Task: estimate the GGA-PBEsol result for ZnN₆ [C2] (at 6 GPa).
Answer: volume 11.2 Å³ per atom

Task: estimate the rVV10 result for MnMo₇ [P4/mmm].
Answer: magnetic moment 0.19 μB per atom

Task: estimate the PET-MAD-S 1.6 (machine-learned potential) result for ZnAl₂GeN₄ [I4̄2m].
Answer: elastic constant C44 174.4 GPa, Poisson's ratio (Hill average) 0.244, longitudinal speed of sound in a polycrystal 8.635 km/s, transverse speed of sound in a polycrystal 5.025 km/s and elastic Debye temperature 749.5 K

Q: What does DFT-LDA give for KO₂Cl [Cmcm]?
A: The volume is 15.5 Å³ per atom.
In experiments on KO2Cl (Cmcm), the volume is 18.07 Å³/atom (293 K, diffraction).

Task: estimate the PET-MAD-S 1.6 (machine-learned potential) result for In₂Ga₂Al₃As₇ [R3m] (remark: without LO-TO splitting).
Answer: highest zone-center phonon 379 cm⁻¹

Task: estimate the vdW-DF3-opt2 result for Ni₂AgIn₄ [R3̄m].
Answer: density of states within about 0.2 eV of the Fermi level 0.475 states/eV per atom

Q: What does GFN1-xTB (tight binding) give for GaAl₅P₅N [P3m1]?
A: The volume is 20.2 Å³ per atom.

Task: estimate the r2SCAN+D3(BJ) result for Sb₂STe₂ [P2/m].
Answer: lattice constant a 7.134 Å, lattice constant b 4.157 Å, lattice constant c 10.28 Å, density 5.887 g/cm³, mean distance to the nearest neighbour 2.814 Å and β of the conventional cell 100.8 °

Task: estimate the WC result for a 2D sheet of Ge₂S₃Te (in-plane strain: +1.6%, biaxial).
Answer: density of states within about 0.2 eV of the Fermi level 0.235 states/eV per atom

Task: estimate the PET-MAD-S 1.6 (machine-learned potential) result for CaAlF₆ [Fm3̄m].
Answer: formation energy -3.43 eV per atom

Task: estimate the GGA-PBEsol result for Mg₅PdIn₂ [I4/mmm] (biaxially strained by -0.5% in the (001) plane) (remark: doubtful).
Answer: density of states within about 0.2 eV of the Fermi level 0.330 states/eV per atom

Q: What does revTPSS give for K2NiF4-type La₂NiO₄ (biaxially strained by +2% in the (001) plane)?
A: The magnetic moment is 0.25 μB per atom.

Task: estimate the r2SCAN meta-GGA result for Sr₃Fe₂O₄F₂ [I4/mmm].
Answer: elastic constant C13 51.67 GPa, elastic constant C33 157.9 GPa, elastic constant C44 20.59 GPa, largest spin moment on one atom 3.402 μB, Poisson's ratio (Hill average) 0.320 and longitudinal speed of sound in a polycrystal 5.445 km/s

Q: What does OFR2 give for Cu₆ZnO₈ [Fm3̄m] (uniaxial strain ε = -1% along [111])?
A: The density of states within about 0.4 eV of the Fermi level is 0.464 states/eV per atom.

Q: What does GGA-PBEsol give for hexagonal Mn₃Sn [P6₃/mmc]?
A: The density of states within about 0.2 eV of the Fermi level is 1.051 states/eV per atom, the spin polarisation near the Fermi level is 25.17 %, the shear modulus (Hill average) is 78.16 GPa, the Young's modulus (Hill average) is 203.7 GPa, the elastic constant C11 is 277.5 GPa and the elastic constant C12 is 129.8 GPa.

Q: What does r2SCAN meta-GGA give for YSc2In2N5 [R3m]?
A: The electron effective mass is 0.42 electron masses.

Task: estimate the r2SCAN meta-GGA result for B₅N₄P [Imm2].
Answer: calculated smallest direct gap 0.761 eV

Q: What does GGA-PBEsol give for Mg2Ni3O8 [C2/m]?
A: The calculated smallest direct gap is 0.780 eV.

Task: estimate the SevenNet-0 (machine-learned potential) result for LaLuRu₂O₆ [R3] (remark: doubtful: it relaxed to a cell whose proportions differ from the given one's by over 8%).
Answer: bulk modulus 116 GPa

Task: estimate the HSE06 hybrid DFT result for La3NdTe4Cl4 [Pmm2] (remark: doubtful: it includes the strain energy of another functional's geometry).
Answer: energy relative to the I4mm order -0.455 meV/atom

Task: estimate the r2SCAN+D3(BJ) result for C₆H₈N₂Se₂ [P2₁/c].
Answer: density 2.140 g/cm³, mean distance to the nearest neighbour 1.285 Å, lattice constant b 12.30 Å, lattice constant c 8.952 Å and β of the conventional cell 95.05 °

Task: estimate the HSE06 hybrid DFT result for MnFe3Se4 [P-42m].
Answer: magnetic moment 0.12 μB per atom

Q: What does r2SCAN meta-GGA give for calcite-type InBO3 [R-3c] (+1% uniaxial strain along [1-100])?
A: The volume is 10.6 Å³ per atom.
In experiments on unstrained InBO3 (R-3c), the volume is 10.36 Å³/atom (296 K, diffraction).

Task: estimate the TPSS result for HfZr₂Pt₄As₄ [Pm] (remark: doubtful: it includes the strain energy of another functional's geometry).
Answer: formation energy -0.81 eV per atom